DFT results

crystal; symmetry; system; measured; theory; remark; result
ordered BaZr0.5Ti0.5O3; P4/mmm; uniaxial [110] strain of +0.75%; -; MACE-MPA-0 (machine-learned potential); -; "energy relative to the unstrained cell 0.573 meV/atom; uniaxial stress, positive in tension 1.714 GPa"
BaSrTi2O6; I4mm; +2.4% biaxial strain in the (001) plane, other dimensions held; -; PBE; -; mean electron mass 0.66 m_e
anatase titanium(IV) oxide; -; -; bulk modulus = 179 GPa (anatase, isothermal, high-pressure compression); r2SCAN; -; bulk modulus 199 GPa
LiAsSe2; C2/m; -; LiAsSe2 (Cc): band gap = 1.06 eV (powder); GW (G0W0 from PBE); -; calculated smallest direct gap 0.677 eV
LaGa2; P6/mmm; +0.75% biaxial strain parallel to (0001); -; PBEsol; -; strain normal to the (0001) plane -0.583 %
InGaAlSb3; P3m1; -; -; PBE; -; volume 32 Å³/atom
WRuIr2O8; Cmmm; -1% biaxial strain parallel to (010); -; PET-OMat-S (machine-learned potential); -; volume 11 Å³/atom
Fe4CoPtNi2; P4/mmm; -; -; MACE-MPA-0 (machine-learned potential); -; energy of formation -0.1 eV/atom
Na3BiCr2O6; C2/m; -; -; r2SCAN; -; largest spin moment on one atom 2.910 μB
ordered Ga0.5Al0.5; C2/m; +2% biaxial strain parallel to (001); -; r2SCAN; -; "lattice constant a 9.818 Å; lattice constant b 2.982 Å; lattice constant c 4.718 Å; density 4.746 g/cm³; mean distance to the nearest neighbour 2.781 Å; shortest distance from Al to its first shell of neighbours 2.781 Å"
germanium-IV; -; +3% biaxial strain parallel to (110); unstrained Ge (Fd-3m): volume = 22.63 Å³/atom (298 K, diffraction); PBEsol; -; volume 22 Å³/atom
rock-salt carborundum; -; -; "SiC (3C, F-43m): Debye temperature = 1200 K; SiC (6H, P63mc): Poisson's ratio = 0.17; SiC (P63mc): transverse speed of sound = 7.64 km/s (ceramic, pressureless sintered Enhanced Hexoloy, residual porosity, density 3.156 g/cm3, ultrasonic); SiC (α, P63mc): longitudinal speed of sound = 12.06 km/s (ceramic, 1% voids, 3.177 g/cm3)"; r2SCAN; -; "Poisson's ratio (Hill average) 0.143; longitudinal speed of sound in a polycrystal 12.05 km/s; transverse speed of sound in a polycrystal 7.774 km/s; elastic Debye temperature 1261 K"
Ga4Te2SeS; -; sheet, -1.2% biaxial strain in its plane; -; HSE06@PBE; doubtful; ionization energy 5.7 eV
ZrSnS2Se2; Pm; +3.6% biaxial strain parallel to (100); -; PBE+D3(BJ); -; "longest distance from Se to its first shell of neighbours 2.821 Å; strain normal to the (100) plane -4.268 %"
ordered Ga0.75Al0.25P0.75As0.25; Amm2; -; -; PBE; -; volume 22 Å³/atom
MgIn3; Pm-3m; -; -; PBEsol; -; "density of states within about 0.2 eV of the Fermi level 0.390 states/eV per atom; mean Fermi velocity 12.69 10⁵ m/s"